Simulation summary

r-boron nitride | vdW-DF-cx | calculated minimum vertical band gap 4.573 eV [expt.: BN (hexagonal (h-BN), P63/mmc): smallest direct gap 6.45 eV (film, doped, 300 K, photocurrent excitation spectroscopy)]
Zr2PdZn, (110) film, about 10 Å thick | GGA-PBEsol | density of states within about 0.2 eV of the Fermi energy 1.236 states/eV per atom
ordered In$_{0.5}$Ga$_{0.5}$Se$_{0.5}$Te$_{0.5}$ (P3m1), nanosheet, 2 ML | PBE+D3(BJ) | cleaving energy 0.29 J m-2
NaOH (Pbcm), neutral Li interstitial, 24-atom cell | r²SCAN (remark: doubtful: the cell isn't fully relaxed) | calculated widest band gap in the vicinity of the Fermi level 4.043 eV | calculated HOMO-LUMO gap 0.000 eV
ordered Ga$_{0.5}$Al$_{0.5}$P$_{0.5}$As$_{0.5}$ (Pmm2), neutral Ga monovacancy (V$_{\mathrm{Ga}}$), 32-atom cell, chemical potentials of the pure elements | GGA-PBEsol | defect formation enthalpy ΔH$_f$ 4.05 eV
PtCoMn$_2$Fe$_4$ (P4/mmm) | r²SCAN | net magnetic moment μ 2.60 μB/atom
ordered Hf$_{0.5}$Ti$_{0.5}$C (P4/mmm), (110) surface plane, slab thickness = 6.7 Å | GGA-PBEsol | electron work function 4.14 eV
orthorhombic nickel germanide, (001) surface plane, slab thickness = 11.5 Å | r²SCAN | density of states within about 0.2 eV of the Fermi energy 0.426 states/eV per atom